Calculated properties

Sc2RhZn in #123 / PET-OMat-S (machine-learned potential) / formation energy -0.69 eV atom⁻¹
SiGeBi2Te6 in P31m / B1WC (remark: doubtful: it includes the strain energy of another functional's geometry) / ΔH_mix relative to SiBiTe3 (P-31m) and GeBiTe3 (P-31m) -0.179 meV atom⁻¹
gamma-CsPbI3, (010) slab, film 9.5 angstroms in thickness / TASK / ionization potential 6.05 eV [experiment: CsPbI3 (orthorhombic perovskite, Pnma): ionisation energy 6.25 eV (film, UPS with fitted band onset)]
Hf2TiS5Se, neutral S vacancy (site 3 of 5) in a sheet, supercell of 27 atoms / r2SCAN / total spin magnetic moment of the cell 2 μB / largest atomic spin magnetic moment 0.472 μB